Simulation summary

Al1 As2 In2 Sb1 (space group P3m1) was studied in GGA-PBEsol, where its lattice constant a equals 4.307 Å and its lattice constant c equals 10.63 Å.
Ge1 Mg1 O6 Sn1 Ti1 (space group R3) was studied in GGA-PBE (remark: doubtful), where its static permittivity equals 23.6.
Within GGA-PBEsol, Ge2 N4 O2 Pb1 Si1 (space group P1) (remark: doubtful: the cell and its end members may not have kept one structure) is found to have an energy of mixing from GeSiN2O and GePbN2O in the Cm structure of -6.663 meV/atom.
the Co1 Si1 V1 (110) surface (space group F-43m) (3.8 Å thick film) was studied in GGA-PBEsol (remark: doubtful: it includes the strain energy of another functional's geometry), where its surface energy equals 2.95 J/m2.
Ti on the Sc site (site 1 of 3) in Al1 In1 N5 Sc3 (space group Cm) (substituted fraction x = 1/9) was studied in r²SCAN, where its lattice constant a equals 9.896 Å, its lattice constant b equals 4.467 Å, its lattice constant c equals 6.995 Å, its mean distance from the doped site to its 6 nearest neighbours equals 2.171 Å and its change in volume per atom equals -1.194 %.
Within r2SCAN+D3(BJ), Bi on the Se site (site 1 of 3) in ordered InSe0.75S0.25 (space group P3m1) (substituted fraction x = 1/12) is found to have a net spin moment of the cell of 0.981 μB and a largest spin moment on one atom of 0.247 μB.
Within RPBE, Al2AsP (space group P-4m2) (remark: doubtful: it includes the strain energy of another functional's geometry) is found to have an energy of mixing from AlAs and AlP in the F-43m structure of 8.170 meV/atom.
A sheet of ordered Ta0.5Nb0.5S2 was studied in r²SCAN, where its work function equals 6.15 eV.
A (001) film of Fe1 Mo1 Si2 (roughly 9 angstroms thick, using the ordered phase's crystallographic axes, outermost molybdenum atoms replaced by chromium) was studied in GGA-PBEsol, where its net moment equals 0.58 μB/atom.
A neutral Si vacancy defect (next to 3 Mo, 5 Si and 2 W) in Mo1 Si6 W2 (space group Fmmm) (27-site supercell) was studied in GGA-PBE, where its density of states within about 0.4 eV of the Fermi level equals 0.348 states/eV per atom.
A sheet of GeS was studied in GGA-PBE, where its electron affinity equals 3.34 eV.
Pd2Pt2SiGe3 (space group Pm) was studied in GGA-PBEsol, where its density of states within about 0.4 eV of the Fermi level equals 0.275 states/eV per atom and its energy of mixing from PdPtGe2 and PdPtSi2 in the Pmc21 structure equals 7.812 meV/atom.
A sheet of ordered SnS1.5Se0.5 (space group Pmc21) (2L) was studied in PBE+D3 (remark: doubtful), where its electron affinity equals 5.22 eV.
Hf2ZrCN2 (space group P-3m1) was studied in GGA-PBE, where its volume equals 12.1 Å³/atom.
Within GGA-PBE, Hf3 Sc1 (space group P63/mmc) is found to have a density of states within about 0.4 eV of the Fermi level of 0.906 states/eV per atom.
Within GGA-PBE, Au1 K1 Na2 O2 (space group Pnnm) is found to have a lattice constant a of 5.544 Å, a lattice constant b of 10.29 Å and a lattice constant c of 3.973 Å. In experiments on it, a = 5.472, b = 10.256, c = 4 Å (diffraction, on the paper's own axes).
In1 O3 Sc1 (space group R-3) was studied in HSEsol, where its calculated band gap equals 4.79 eV.
Within LAK, a neutral Y vacancy defect (next to 6 Te) in F1 Te1 Y1 (space group R-3m) (24-atom cell, μi = μi(pure element)) (remark: doubtful: it includes the strain energy of another functional's geometry) is found to have a defect formation energy of 5.14 eV.
Within PBE+D3(BJ), a neutral Se self-interstitial in ordered In0.25Ga0.75Se (space group P3m1) (32-atom cell, μi = μi(pure element)) is found to have a defect formation energy of 0.50 eV.
Within HSE06@PBE, the (11-20) surface of AlGa2As3 (space group P3m1) (6.0 Å film) is found to have a calculated band gap of 0.94 eV.
Ge on the Si site (next to 3 Co, 1 Ni and 6 Si) in Co1 Ni2 Si6 (space group P-3m1) (substituted fraction x = 1/24) was studied in PET-OMat-S (machine-learned potential), where its substitution energy equals 0.62 eV.
Within r²SCAN, the ordered WGe0.5Si1.5 (010) surface (space group Amm2) (11.5 Å thick film) is found to have a surface energy of 2.27 J/m2.
Within GGA-PBE, B substituting for S in Pb2TeS (space group R-3m) (1 in 7) is found to have a net spin moment of the cell of 1.066 μB and a largest spin moment on one atom of 0.485 μB.
Cd4S3Te (space group R-3m) was studied in r2SCAN+D3(BJ)-ATM, where its density of states within about 0.2 eV of the Fermi level equals 0.129 states/eV per atom.